Simulation summary

With MACE-MPA-0 (machine-learned potential), we obtain for Al3NP2 (Imm2) (remark: without LO-TO splitting) a highest phonon wavenumber at q = 0 (without LO–TO splitting) of 594 cm-1. Calculations on CuAg3 (P-6m2) with r²SCAN yield a bulk resistivity × MFP, c direction of 8.999 10⁻¹⁶ Ω m². Calculations on In2Sb2Te3SSe2 (Pm) with rVV10 (remark: doubtful: the cell and its end members may not have kept one structure) yield an InSbS2Se–InSbTe2Se mixing energy (P21/m endmembers as reference) of 24.48 meV per atom. Calculations on GaBNSb (P3m1) with r²SCAN yield an electrical resistivity at 300 K of 41.8 μΩ-cm. With r²SCAN+SOC, we obtain for Li2HgSiSe4 (I-42m) (remark: doubtful) a direction-averaged hole mass m_h (harmonic mean) of 1.227 m_e. Calculations on Ca4Au (Pm-3m) with HSE yield an average DOS within approximately ±0.2 eV of the Fermi level of 0.946 states/eV per atom. Calculations on InAlP2 (P-4m2) (+1.5% (110) biaxial strain) with DD-RSH-CAM yield a calculated bandgap energy of 2.10 eV. As measured, Al0.5In0.5P (alloy, F-43m) has a smallest direct gap of 2.61 eV (film, 6e+17 carriers per cm³, p-type cladding layer in laser structure, photoreflectance). Calculations on Ti2CuPd5 (I4/mmm) (-3.6% (001) biaxial strain) with HSE yield a total magnetic moment per atom of 0.17 Bohr magnetons per atom. With r²SCAN, we obtain for K2PtCl6-type Rb2WCl6 a volume of 27.5 A^3/atom. Measurements on Rb2WCl6 (Fm-3m) find a volume of 27.42 Å³/atom (293 K, diffraction). Calculations on SrAl4O7 (C2/c) (+2% uniaxial strain along [010]) with SevenNet-0 (machine-learned potential) yield a volume of 13.6 A^3/atom. In the lab, unstrained SrAl4O7 (C2/c) shows a volume of 13.03 Å³/atom (diffraction). Calculations on InGaPSb (R3m) with HSE yield a ΔH_f of -0.22 eV/atom. Calculations on CsCo2P2 (I4/mmm) (+1.6% uniaxial strain along [001]) with DFT-LDA yield an average DOS within approximately ±0.2 eV of the Fermi level of 0.505 states/eV per atom. Calculations on MgHf2Zr (P4mm) with LAK yield a volume of 23.4 A^3/atom. With rVV10+SOC, we obtain for LuFClI (R3m) a calculated minimum direct band gap of 2.415 eV. Calculations on BaPdZnSi (R3m) with r²SCAN yield a D_calc of 5.953 g/cc, an average nearest-neighbor distance of 2.708 Å and an average bond length from Si to its 6 closest atoms of 2.559 Å. With GW (G₀W₀@HSE06), we obtain for GaAs (gallium(III) arsenide) (P42/mnm) a calculated bandgap energy of 1.43 eV. Experiment gives GaAs (zincblende, F-43m) a band gap of 1.42 eV (297 K, earlier measurement quoted from literature).